{"formula": "cubic SbTi3", "sg": "Pm-3n", "case": "uniaxial strain ∥ [110]: -3%", "xc": "GGA-PBE", "density [g cm⁻³]": 6.226, "average nearest-neighbor distance ⟨d_NN⟩ [Å]": 2.678, "minimum first-shell distance around Ti [Å]": 2.600, "longest Ti bond length in the first coordination shell [Å]": 3.297, "strain averaged over the two transverse directions [%]": 1.282}
{"formula": "orthorhombic In3Ni2Pd", "sg": "Cmmm", "xc": "r²SCAN", "density [g cm⁻³]": 8.640, "average nearest-neighbor distance ⟨d_NN⟩ [Å]": 2.658, "unit-cell parameter a [Å]": 5.418, "b [Å]": 9.227, "unit cell dimension c [Å]": 4.369, "mean Pd-site bond distance (CN = 10) [Å]": 2.711}
{"formula": "hexagonal Al5C3P", "sg": "P63mc", "xc": "GGA-PBEsol", "density [g cm⁻³]": 2.831, "average nearest-neighbor distance ⟨d_NN⟩ [Å]": 2.039, "unit-cell parameter a [Å]": 3.421, "unit cell dimension c [Å]": 23.38, "mean P-site bond distance (CN = 4) [Å]": 2.283}
{"formula": "rock-salt ClCs", "xc": "GGA-PBEsol", "density [g cm⁻³]": 3.374, "average nearest-neighbor distance ⟨d_NN⟩ [Å]": 3.460, "unit-cell parameter a [Å]": 6.920, "mean Cs-site bond distance (CN = 6) [Å]": 3.460, "observed": "density 3.23 g/cm³ (halite type, high-temperature phase), a = 7.02 Å (halite type, high-temperature phase)"}
{"formula": "orthorhombic SbZn", "xc": "GGA-PBEsol", "density [g cm⁻³]": 6.526, "average nearest-neighbor distance ⟨d_NN⟩ [Å]": 2.638, "unit-cell parameter a [Å]": 6.155, "b [Å]": 7.674, "unit cell dimension c [Å]": 8.064, "mean Sb-site bond distance (CN = 5) [Å]": 2.738, "observed": "density 6.38 g/cm³, a = 6.205, b = 7.746, c = 8.103 Å (orthorhombic SbZn, 300 K, powder XRD, on the paper's own axes)"}
{"formula": "monoclinic Al2GeO7Si", "sg": "Cm", "xc": "GGA-PBEsol", "density [g cm⁻³]": 3.796, "average nearest-neighbor distance ⟨d_NN⟩ [Å]": 1.716, "b [Å]": 7.872, "unit cell dimension c [Å]": 4.946, "conventional unit cell angle β [degrees]": 109.4, "mean Al-site bond distance (CN = 6) [Å]": 2.057}
{"formula": "MgHg3S2Se2", "sg": "Amm2", "xc": "GGA-PBEsol", "density [g cm⁻³]": 6.648, "average nearest-neighbor distance ⟨d_NN⟩ [Å]": 2.541, "unit-cell parameter a [Å]": 4.233, "b [Å]": 8.422, "unit cell dimension c [Å]": 11.88, "mean Hg-site bond distance (CN = 4) [Å]": 2.600}
{"formula": "tetragonal NbO4Ta", "sg": "I-4m2", "xc": "GGA-PBE", "density [g cm⁻³]": 7.783, "average nearest-neighbor distance ⟨d_NN⟩ [Å]": 2.019, "unit-cell parameter a [Å]": 4.036, "unit cell dimension c [Å]": 8.849, "mean Ta-site bond distance (CN = 6) [Å]": 2.061}
{"formula": "monoclinic MnNiO7V2", "sg": "C2", "xc": "GGA-PBEsol", "density [g cm⁻³]": 4.237, "average nearest-neighbor distance ⟨d_NN⟩ [Å]": 1.774, "unit-cell parameter a [Å]": 6.203, "b [Å]": 8.456, "unit cell dimension c [Å]": 5.012, "conventional unit cell angle β [degrees]": 102.4}
{"formula": "hexagonal ReSe4W", "sg": "P-6m2", "xc": "PBE+D3(BJ)", "density [g cm⁻³]": 9.661, "average nearest-neighbor distance ⟨d_NN⟩ [Å]": 2.530, "unit-cell parameter a [Å]": 3.279, "unit cell dimension c [Å]": 12.66, "mean W-site bond distance (CN = 6) [Å]": 2.538}
{"formula": "tetragonal CuInO2", "sg": "P4mm", "xc": "PBE+D3(BJ)", "density [g cm⁻³]": 7.202, "average nearest-neighbor distance ⟨d_NN⟩ [Å]": 2.075, "unit-cell parameter a [Å]": 3.960, "unit cell dimension c [Å]": 3.093, "mean In-site bond distance (CN = 4) [Å]": 2.344}
{"formula": "hcp Ni", "xc": "GGA-PBEsol", "density [g cm⁻³]": 9.379, "average nearest-neighbor distance ⟨d_NN⟩ [Å]": 2.443, "unit-cell parameter a [Å]": 2.443, "unit cell dimension c [Å]": 4.022, "mean Ni-site bond distance (CN = 12) [Å]": 2.449, "observed": "a = 2.495, c = 4.048 Å (hcp, 298 K); Ni (cubic close-packed, Fm-3m): density 8.902 g/cm³ (298 K)"}
{"formula": "tetragonal MgS2Sn", "sg": "P4mm", "xc": "rev-vdW-DF2", "density [g cm⁻³]": 3.518, "average nearest-neighbor distance ⟨d_NN⟩ [Å]": 2.552, "unit-cell parameter a [Å]": 4.908, "unit cell dimension c [Å]": 4.060, "mean S-site bond distance (CN = 4) [Å]": 2.634}
{"formula": "B2 AlNi", "case": "+0.75% (001) biaxial strain", "xc": "GGA-PBEsol", "density [g cm⁻³]": 6.041, "average nearest-neighbor distance ⟨d_NN⟩ [Å]": 2.483, "minimum first-shell distance around Al [Å]": 2.483, "longest Al bond length in the first coordination shell [Å]": 2.483, "strain perpendicular to the (001) plane [%]": -1.106, "observed": "unstrained AlNi (B2, Pm-3m): density 5.9 g/cm³"}
{"formula": "rhombohedral Mg4Se4SnTe", "sg": "R3m", "xc": "GGA-PBE", "density [g cm⁻³]": 4.689, "average nearest-neighbor distance ⟨d_NN⟩ [Å]": 2.811, "unit-cell parameter a [Å]": 4.020, "unit cell dimension c [Å]": 50.05, "mean Mg-site bond distance (CN = 6) [Å]": 2.810}
{"formula": "zinc-blende CHf", "xc": "GGA-PBE", "density [g cm⁻³]": 9.882, "average nearest-neighbor distance ⟨d_NN⟩ [Å]": 2.183, "unit-cell parameter a [Å]": 5.040, "mean Hf-site bond distance (CN = 4) [Å]": 2.183, "observed": "CHf (cubic, Fm-3m): density 12.7 g/cm³"}
{"formula": "rock-salt PbTe", "sg": "Fm-3m", "case": "-0.5% biaxial strain in the (110) plane", "xc": "GGA-PBE", "density [g cm⁻³]": 7.920, "average nearest-neighbor distance ⟨d_NN⟩ [Å]": 3.265, "minimum first-shell distance around Te [Å]": 3.265, "longest Te bond length in the first coordination shell [Å]": 3.279, "strain perpendicular to the (110) plane [%]": 0.336, "observed": "unstrained PbTe (altaite, Fm-3m): density 8.16 g/cm³ (293 K)"}
{"formula": "cubic Laves phase Al2Lu", "xc": "r²SCAN", "density [g cm⁻³]": 6.645, "average nearest-neighbor distance ⟨d_NN⟩ [Å]": 2.881, "unit-cell parameter a [Å]": 7.706, "mean Lu-site bond distance (CN = 16) [Å]": 3.230, "observed": "density 6.552 g/cm³ (X-ray density), a = 7.742 Å (powder XRD)"}
{"formula": "MgO2", "sg": "R-3m", "xc": "GGA-PBEsol", "density [g cm⁻³]": 3.120, "average nearest-neighbor distance ⟨d_NN⟩ [Å]": 1.677, "unit-cell parameter a [Å]": 3.163, "unit cell dimension c [Å]": 10.37, "average first-shell bond length around the O site [Å]": 1.477, "observed": "MgO2 (Pa-3): density 3.3 g/cm³"}
{"formula": "tetragonal Al2HfO6Pb", "sg": "I-42m", "xc": "r²SCAN", "density [g cm⁻³]": 8.645, "average nearest-neighbor distance ⟨d_NN⟩ [Å]": 1.991, "unit-cell parameter a [Å]": 5.225, "unit cell dimension c [Å]": 7.538, "mean Pb-site bond distance (CN = 12) [Å]": 2.668}
{"formula": "tetragonal C2TaTi", "sg": "P4/mmm", "xc": "GGA-PBEsol", "density [g cm⁻³]": 10.01, "average nearest-neighbor distance ⟨d_NN⟩ [Å]": 2.183, "unit-cell parameter a [Å]": 3.099, "unit cell dimension c [Å]": 4.366, "mean Ta-site bond distance (CN = 6) [Å]": 2.188}
{"formula": "Cd3ZnN", "sg": "Pm-3m", "xc": "GGA-PBE", "density [g cm⁻³]": 6.945, "average nearest-neighbor distance ⟨d_NN⟩ [Å]": 2.510, "unit-cell parameter a [Å]": 4.636, "mean Cd-site bond distance (CN = 2) [Å]": 2.318}
{"formula": "trigonal GeN2Zn", "sg": "P3m1", "xc": "GGA-PBEsol", "density [g cm⁻³]": 5.968, "average nearest-neighbor distance ⟨d_NN⟩ [Å]": 1.881, "unit-cell parameter a [Å]": 3.175, "unit cell dimension c [Å]": 5.291, "minimum Zn–neighbor distance d_min [Å]": 1.958}
{"formula": "tetragonal AlMnO6Sc2", "sg": "P4/mmm", "xc": "LDA", "density [g cm⁻³]": 4.756, "average nearest-neighbor distance ⟨d_NN⟩ [Å]": 1.942, "unit-cell parameter a [Å]": 3.594, "unit cell dimension c [Å]": 7.237, "mean Sc-site bond distance (CN = 12) [Å]": 2.547}